rocksalt HgTe in Fm-3m by r²SCAN+rVV10 -> calculated energy gap 0.0 eV [experiment: HgTe (F-43m): band gap = 0 eV (a semimetal, at an unstated temperature)]
Sr3WO6 in P21/c, (10-1) surface by r2SCAN meta-GGA -> γ_surf 1.1 J/m²
Bi1 In2 K2 Sb1 in P4/nmm by DFT (PBEsol) -> crystallographic density Dx 4.87 g/cm³, energy relative to competing phases 32 meV per atom, density of states at the Fermi energy 0.29 per eV per atom
CaSnO3 in R-3, temperature: 300 by Boltzmann equation in PET-MAD, on a structure that the potential relaxed and DFT didn't -> wave-like tunneling fraction of κL at 300 K from the Boltzmann transport equation with a machine learning potential 2.82 %, 4ph share of the total scattering rate of heat-carrying phonons at 300 K (phonon BTE with an ML potential) 3.2 %, Λ at κ_cum/κL = 0.5 (MLP-based phonon BTE, 300 K) 64.4 nm, a-axis lattice thermal conductivity at 300 K (BTE, machine-learned potential) 12.78 W/(m K), lattice thermal conductivity κb at 300 K from BTE calculations with an ML potential 12.78 W/(m K), κL,c(300 K) from MLIP + phonon BTE 9.38 W/(m K) [experiment: CaSnO3 (Pnma): thermal conductivity = 0.0327 W/(cm K) (ceramic, 318.7 K, sample density 5.08 g/cm3, water absorption 0.57%, longitudinal heat flow), thermal conductivity = 0.0333 W/(cm K) (ceramic, 338.6 K, sample density 5.08 g/cm3, water absorption 0.57%, longitudinal heat flow)]
Ga1 Ge2 Hf4 Ni4 Sb1 in I-42m by r2SCAN meta-GGA -> atomic volume 17 Å³/atom
NaPbLaSn(P2S6)2 in P1 by r2SCAN meta-GGA -> E_f -0.8 eV per atom
Hg2MoO4 in P2/c, (010) surface by r2SCAN meta-GGA -> γ_surf 0.3 J/m²
N11 Na1 Si6 Th2(110) surface in P4bm by r2SCAN meta-GGA (remark: may be polar) -> γ_surf 2.0 J/m²
LiIn2S4 in Fd-3m by r²SCAN+rVV10 -> atomic volume 22 Å³/atom
Na2Sn2S3 in Cm by HSE06 hybrid DFT -> calculated energy gap 1.9 eV
Al4 O11 Y4 in P1 by r2SCAN meta-GGA -> maximum directional lattice thermal conductivity at 300 K from the Boltzmann transport equation with r2SCAN 10.43 W/(m K)
Cu2 Dy1 P2 in P-3m1 by r2SCAN meta-GGA -> atomic volume 17 Å³/atom
Sb1 Sn2 Te2 in Pmn21 by HSE06 hybrid DFT (remark: without spin-orbit coupling) -> calculated energy gap 0.1 eV
sulvanite-type Cu3VSe4 by r2SCAN meta-GGA -> atomic volume 22 Å³/atom
P2 Rb4 Zn1 in R-3m by HSE06 hybrid DFT -> calculated Eg (direct) 1.52 eV, calculated SOC-corrected band gap 1.36 eV, crystallographic density Dx 2.86 g/cm³, energy relative to competing phases -69 meV per atom
Lu1 Sn4 in R-3m by r2SCAN meta-GGA -> crystallographic density Dx 6.79 g/cm³, crystal binding energy relative to isolated atoms 3.58 eV per atom, density of states at the Fermi energy 0.367 per eV per atom
Bi1 I1 O7 Se1 in P21/c by r²SCAN+rVV10 -> E_f -0.8 eV per atom
C2 Mg6 O7 Ti3 in P-3m1 by r2SCAN meta-GGA -> atomic volume 10 Å³/atom
B5 C1 Na1 in P4mm, temperature: 300 by Boltzmann equation in PET-MAD, on a structure that the potential relaxed and DFT didn't -> mean phonon thermal conductivity κph at 300 K from the Peierls-Boltzmann equation with a learned interatomic potential 16.03 W/(m K), MLIP-BTE lattice thermal conductivity κL in the best-conducting direction at 300 K 17.28 W/(m K), lowest principal lattice thermal conductivity (LTC) at 300 K from a phonon BTE calculation with a machine learning potential (MLP) 15.41 W/(m K), ratio of maximum to minimum directional lattice thermal conductivity at 300 K from the Boltzmann transport equation with a machine learning interatomic potential 1.12, mean phonon thermal conductivity κph at 300 K for isotopically pure material (Boltzmann transport, machine-learned force field) 17.75 W/(m K), average phonon linewidth as a percentage of frequency at 300 K from a BTE calculation with a machine learning potential (MLP) 4.73 %
Mg1 O11 Sb4 in C2 by r2SCAN meta-GGA -> net magnetic moment μ 0.0 μ_B/atom
ordered SiTe0.5S0.5 in P1, temperature: 900, bands: hse06, carriers: holes, doping: 19 by strained cells' stresses (r²SCAN+rVV10) -> longitudinal elastic modulus (AMSET input) 51 GPa
PbSc3Te6 in R-3 by r2SCAN meta-GGA -> crystallographic density Dx 5.39 g/cm³, crystal binding energy relative to isolated atoms 3.97 eV per atom, density of states at the Fermi energy 0.25 per eV per atom
Li8(NO3)6(O2) in C2/c by r²SCAN+rVV10 -> E_f -1.1 eV per atom
Sc2ZrMo2C5 in R3m by r2SCAN meta-GGA -> calculated energy gap 0.0 eV